First-principles data

1. Hg₄K₃F₁₂ (Im3̄): r²SCAN+rVV10 volume 17.7 Å^3/atom
2. Mo₅V₃ (P4/mmm): r2SCAN enthalpy of formation -0.13 eV atom⁻¹
3. CuNa₂As (Cmcm): HSEsol calculated energy gap 1.23 eV
4. Cd(SH)Br (P63mc): r²SCAN+rVV10 shear modulus 9 GPa, Young's modulus E 24 GPa
5. barium antimonate (P3̄1m): r2SCAN r2SCAN Boltzmann-transport lattice thermal conductivity κl along the best-conducting direction at room temperature 10.60 W/(m·K)
6. alpha-lithium aluminum hexahydride, temperature: 300, mass of: H, mass: 16.0: Boltzmann equation in r²SCAN, with H's mass set to 16 Tr(κph)/3 at room temperature from the phonon Boltzmann equation at the r2SCAN level, with one atomic species assigned a different mass 3.23 W/(m·K), lattice thermal conductivity along the most conductive direction at room temperature (BTE, r2SCAN, atomic mass of one element changed) 3.38 W/(m·K), smallest principal component of the lattice thermal conductivity tensor at room temperature from the Boltzmann transport equation with r²SCAN and a modified mass for one element 3.15 W/(m·K), κ_lat anisotropy ratio (max/min) at room temperature from the r2SCAN phonon BTE with mass substitution on a single element 1.07, orientationally averaged lattice thermal conductivity κl at room temperature with monoisotopic elements and mass substitution on one species (Peierls–Boltzmann equation, r2SCAN) 3.23 W/(m·K), mean relative phonon linewidth at room temperature (BTE, r2SCAN, one element's mass changed) 5.70 %
7. Hg₂MgTe₃ (Imm2), temperature: 300: r²SCAN+rVV10 r2SCAN Boltzmann-transport lattice thermal conductivity κl along the best-conducting direction at room temperature 0.71 W/(m·K), isotropic average of the lattice thermal conductivity tensor at room temperature without isotopic disorder (phonon Boltzmann equation, r2SCAN meta-GGA) 0.58 W/(m·K), proportion of heat-carrying phonon scattering due to four-phonon interactions in an r2SCAN BTE calculation at room temperature 36.9 %, phonon MFP at 50% of cumulative κL at room temperature from the Boltzmann transport equation with r2SCAN 17.5 nm, a-axis lattice thermal conductivity at room temperature (r2SCAN, phonon BTE) 0.44 W/(m·K), κ_lat,b (300 K, BTE, r2SCAN) 0.71 W/(m·K)
8. IrGe (Pnma): linear response in r²SCAN λep (r2SCAN) 0.83 [observed: electron–phonon coupling constant = 0.78 (polycrystal, by McMillan's formula, McMillan formula from measured Tc and calorimetric Debye temperature)]
9. ZnCd₂S₃ (Imm2): TASK TASK-calculated energy separation between the lowest direct gap and the fundamental gap 0.00 eV
10. ZnBa₂P₂ (Ibam): r²SCAN+rVV10 enthalpy of formation -1.11 eV atom⁻¹
11. Ti₄GeN₃ (P6₃/mmc): r2SCAN shear modulus 141 GPa, Young's modulus E 350 GPa
12. Tl2AlF5 (P4/mmm): HSE06 calculated energy gap 4.83 eV
13. Al₂Co₂Ge (P3̄m1): r2SCAN volume 13.2 Å^3/atom
14. Pt₆ZrY (P4/mmm): the Boltzmann equation for a metal (r²SCAN, scaled by Ziman's formula, with PBEsol's spin-orbit correction) phonon-limited electrical resistivity at 77 K from the Ziman formula 3.23 uOhm cm
15. Zr₃SiC (Cmcm): r2SCAN width of the photon-energy interval showing hyperbolic behaviour 0.00 eV, C* 2, L* colour parameter 72, CIELAB a* -1, CIE b* 1, lowest of the three principal plasma energies 2.95 eV
16. GeNb₃S₆ (P6₃/mcm): r2SCAN r2SCAN resistivity of a square wire of width 8 nm at room temperature, including any spin-orbit correction 82.3 uOhm cm, electron Drude lifetime τD at room temperature from r2SCAN, with spin–orbit correction if any 10.1 fs, phonon contribution to the resistivity at 77 K from Ziman's formula with the r2SCAN functional and any spin-orbit coupling (SOC) correction 12.60 uOhm cm, bare plasma frequency from the r2SCAN functional, after any correction for spin-orbit effects 2.33 eV, r2SCAN phonon-limited temperature coefficient of resistivity α at room temperature with any correction for spin-orbit coupling 0.376 % per K, electrical resistivity anisotropy ratio (max/min) 15.43